First-principles data

Compound  Space group  System  Method  Theoretical band gap [eV]  measured
trigonal Cu$_2$InGaO$_4$  P$\bar{3}$m1  superlattice period 1 + 1  GW (G₀W₀@PBEsol)  1.4  -
tetragonal Nb$_6$AlGa  P$\bar{4}$m2  superlattice period 2 + 2  GGA-PBEsol  0.0  -
hexagonal strontium manganite  P6$_3$/mmc  -  TASK  1.7  SrMnO3 (4H hexagonal perovskite, P63/mmc): band gap = 2.5 eV (film, UV-Vis transmission)
In2AlGaAs2Bi2  Pmm2  2 + 2 superlattice  GGA-PBEsol  0.0  -
rutile SnO2  P42/mnm  -  GW (G₀W₀@PBE)  1.8  band gap = 3.6 eV (bulk)
Sb$_2$SeTe$_2$  -  atomically thin sheet, bilayer, parallel stacking, Se over Sb  HSE  0.6  -
orthorhombic arsenic sulfoiodide  Pnma  -  HSE06@PBE  1.9  -
tetragonal Li$_2$SrTaNbO$_7$  P4/mmm  superlattice period 2 + 2  DFT-LDA  1.5  -
orthorhombic Sb$_2$SSeI$_2$  Pmn2$_1$  -  PBE0@PBE  2.7  -
trigonal In$_2$SbAs  P3m1  superlattice period 1 + 1  GGA-PBE  0.0  InAs0.50Sb0.50 (alloy, zinc blende, F-43m): band gap = 0.11 eV (film, 5 K, magneto-infrared transmission)
cadmium chloride  -  atomically thin sheet, bilayer, 180° twist, Cl on top of Cd  DFT-LDA  3.7  -
PbI2  -  sheet  r2SCAN+D3(BJ)  3.0  -